First-principles data

compound	space group	theory	V/N [Å³ per atom]	experiment
Ni₇La₂	R3̄m	r2SCAN	14.7	Ni7La2 (P63/mmc): volume 15.12 Å³/atom (diffraction)